Simulation summary

| Crystal | Symmetry | measured | Theory | Result |
|---|---|---|---|---|
| MoO2Cl2 | Cc | - | HSE06 hybrid DFT | computed least direct gap 3.34 eV; computed band gap with spin-orbit coupling 3.26 eV |
| Ce2AuP2O | P-1 | Ce2AuP2O (C2/m): volume = 20.25 Å³/atom (293 K, diffraction) | r2SCAN meta-GGA | volume 20.5 Å³ per atom |